* Ti4Sr2PbBaO12 (P4/mmm): r2SCAN meta-GGA (remark: doubtful) electron effective mass 0.64 electron masses
* NiCo2Fe3 (P2/m): WC density of states within about 0.4 eV of the Fermi level 0.977 states/eV per atom, spin polarisation near the Fermi level -55.55 %, largest spin moment on one atom 2.657 μB
* MgTiO3 (P-1), neutral O vacancy (site 2 of 3), 30-atom cell: B3LYP computed widest gap near the Fermi level 3.481 eV, computed gap between filled and empty levels 1.931 eV; vs expt.: undoped MgTiO3 (geikielite, R-3): band gap 3.7 eV
* Al2Ga2InAs5 (R3m): GGA-PBEsol volume 23.9 Å³ per atom
* cristobalite-type BPO4 (I-4), neutral P-on-B antisite, 30-atom cell: HSE06@PBE computed widest gap near the Fermi level 5.263 eV, computed gap between filled and empty levels 5.263 eV
* TiNiSi-type CoMnSi, (100)-oriented surface, 8.6 Å film: GGA-PBE surface energy 2.16 J/m²
* BiSb3S2Te4 (Cm), (010)-oriented surface, 4.2 Å film: GGA-PBE electron affinity 3.21 eV
* ferroelectric NbLiO3: PET-OMat-S (machine-learned potential) volume 11.1 Å³ per atom; vs expt.: volume 10.62 Å³/atom (293 K, diffraction)
* LiAgTa2O6 (R3), neutral Ta vacancy (site 1 of 2), 40-atom cell: GGA-PBE computed widest gap near the Fermi level 2.346 eV, computed gap between filled and empty levels 0.000 eV
* ordered Ta0.5Nb0.5N (Pmm2): LAK (remark: doubtful: it includes the strain energy of another functional's geometry) formation energy -1.25 eV per atom
* MoFeP (Pnma): GGA-PBE formation energy -0.60 eV per atom
* VTaC (P3m1): MACE-MPA-0 (machine-learned potential) (remark: without LO-TO splitting) highest zone-center phonon 537 cm⁻¹
* ordered SnS0.5Se0.5 (Pmn2_1), Al(Sn) defect (next to 3 Se), 12.5% Al: DFT-LDA (remark: doubtful) net spin moment of the cell 0.382 μB, largest spin moment on one atom 0.206 μB
* ZrHfS2Te2 (P3m1), I(Te) defect (next to 3 Hf), 25% I: GGA-PBE density of states within about 0.4 eV of the Fermi level 0.378 states/eV per atom
* SnTiSSe3 (P3m1), Se(S)× defect, 24-atom cell, from the pure elements: PET-OMat-S+D3(BJ) (machine-learned potential) formation energy 0.36 eV
* 3R-MoS2 (R3m), sheet, 1 layer: DFT-LDA electron affinity 4.38 eV; vs expt.: MoS2 (P63/mmc): electron affinity 4 eV
* YInScAlN4 (Cm), (010) surface, 5.3 Å film: GGA-PBE ionization energy 3.88 eV
* Pt2Ti2GeSi (R3m), V(Ge)× defect, 24-atom cell, from the pure elements: rev-vdW-DF2 (remark: doubtful: it includes the strain energy of another functional's geometry) formation energy 3.69 eV
* R8 Si (R-3): MACE-MPA-0 (machine-learned potential) (remark: doubtful) volume 18.4 Å³ per atom; vs expt.: Si (Fd-3m): volume 20.02 Å³/atom (diffraction)
* NiCoFe2 (P4/mmm): EAM (force field) elastic constant C44 97.17 GPa
* Bi2Sb2SeTe2S3, sheet: GGA-PBE electron affinity 4.94 eV
* L10 FeNi: DFT-LDA density of states within about 0.2 eV of the Fermi level 0.750 states/eV per atom, mean Fermi velocity 3.946 10⁵ m/s, spin polarisation near the Fermi level -15.73 %, largest spin moment on one atom 2.399 μB; vs expt.: Fe0.5Ni0.5 (alloy, Fm-3m): ordered moment 2.54 μB (single crystal, for Fe, 300 K, disordered, neutron scattering)
* Zr2CAl MAX phase (P63/mmc), (10-10) surface, 14.2 Å film: r2SCAN meta-GGA work function 3.72 eV
* ordered TiSi0.5Ge0.5 (Pmn2_1), (100)-oriented surface, 7.3 Å film: r2SCAN meta-GGA surface energy 1.75 J/m²
* Mo3Ti3C2P4 (P-3m1): r2SCAN meta-GGA density of states within about 0.4 eV of the Fermi level 0.398 states/eV per atom
* ε-InSe, Se(In)× defect (site 2 of 2), under +2% of biaxial strain in the (0001) plane, 32-atom cell, Se-rich: PBEsol+D3 (remark: doubtful: it includes the strain energy of another functional's geometry) formation energy 1.26 eV
* PdCoSi2 (P2_1), (100)-oriented surface, 4.6 Å film: GGA-PBE (remark: doubtful: it includes the strain energy of another functional's geometry) surface energy 0.88 J/m²
* Ru2NbTi (Fm-3m), Ru(Ti)× defect, 32-atom cell: GGA-PBE (remark: doubtful) density of states within about 0.4 eV of the Fermi level 0.791 states/eV per atom
* ordered Hf0.25Ti0.75Si2 (C222), Ge(Si) defect (next to 5 Si and 5 Ti), 1 in 24: GGA-PBEsol substitution energy 0.27 eV
* Li2LuIn (Fm-3m), neutral Lu vacancy, 32-atom cell: revPBE density of states within about 0.4 eV of the Fermi level 0.327 states/eV per atom
* MoIrO5 (Amm2), V(Ir)× defect, 28-atom cell: r2SCAN meta-GGA density of states within about 0.4 eV of the Fermi level 0.259 states/eV per atom
* CdCl2 (R-3m), sheet, 2 layers: r2SCAN meta-GGA electron affinity 3.90 eV